rock-salt zirconium carbide was studied in r2SCAN meta-GGA, where its volume equals 13.1 Å³/atom. When it is measured, the volume is 12.98 Å³/atom (298 K, diffraction). Ge2LaPd [Cmcm] was studied in DFT (PBEsol), where its volume equals 20.6 Å³/atom. MoRuSi [P-6m2] was studied in r2SCAN meta-GGA, where its volume equals 13.9 Å³/atom. Cu4GdSc [Pmna] ((2+2) SL) was studied in PET-OMat-S (machine-learned potential), where its volume equals 16.9 Å³/atom. Ir5Pd5Ta2 [P2/m] ((1+1) SL) was studied in PET-OMAD-S (machine-learned potential), where its volume equals 14.7 Å³/atom. F2OTa [P4/mmm] was studied in PET-OMat-S (machine-learned potential), where its volume equals 16.6 Å³/atom. Ir3Ni2Pt [P3m1] was studied in PET-OMat-S (machine-learned potential), where its volume equals 13.7 Å³/atom. Within SevenNet-l3i5 (machine-learned potential), SnV [P6/mmm] is found to have a volume of 19.9 Å³/atom. Within HSE06 hybrid DFT, AsBiGe2P2Sn2Zn2 [P1] ((2+2) SL) is found to have a volume of 23.4 Å³/atom. AuCuGaGeLa [Imm2] ((3+3) SL) was studied in DFT (PBEsol), where its volume equals 19.1 Å³/atom. Within PET-OMat-S (machine-learned potential), CoCuNiSn [Pm] ((2+2) SL) is found to have a volume of 13.3 Å³/atom. SnTi3 [Pmmn] was studied in r2SCAN meta-GGA, where its volume equals 17.9 Å³/atom. Within Stillinger-Weber (force field), ordered Zn0.5Cd0.5Se [P3m1] ((3+3) SL) is found to have a volume of 25.1 Å³/atom. Ga4LaMg [F-43m] was studied in r2SCAN meta-GGA, where its volume equals 20.5 Å³/atom. Ir2SnZr [Cmcm] was studied in DFT (PBEsol), where its volume equals 17.7 Å³/atom. Within DFT (PBEsol), BaNi2S6Sr [P-6m2] ((1+1) SL) is found to have a volume of 19.8 Å³/atom. Within SevenNet-l3i5 (machine-learned potential), Pd4Ag2AlGa [Pmmm] (2 + 2 superlattice) is found to have a volume of 15.9 Å³/atom. InNb [R-3m] was studied in DFT (PBEsol), where its volume equals 20.3 Å³/atom. 3R-silver gallium oxide was studied in DFT (PBEsol), where its volume equals 11.9 Å³/atom. In experiments on AgGaO2 (Pna21), the volume is 13.59 Å³/atom (293 K, diffraction). Cu4LaLi2P4Y [P-3m1] ((2+2) SL) was studied in AM05, where its volume equals 15.0 Å³/atom. GeSSnTe [R3m] was studied in HSE06 hybrid DFT, where its volume equals 26.5 Å³/atom. BaCaCu2AsSb [Pmma] (1 + 1 superlattice) was studied in PET-OMat-S (machine-learned potential), where its volume equals 25.2 Å³/atom. Within HSE06 hybrid DFT, PdPtZr6 [Pm-3] is found to have a volume of 20.2 Å³/atom. CoPtRhW [Pma2] ((2+2) SL) was studied in r2SCAN meta-GGA, where its volume equals 13.8 Å³/atom.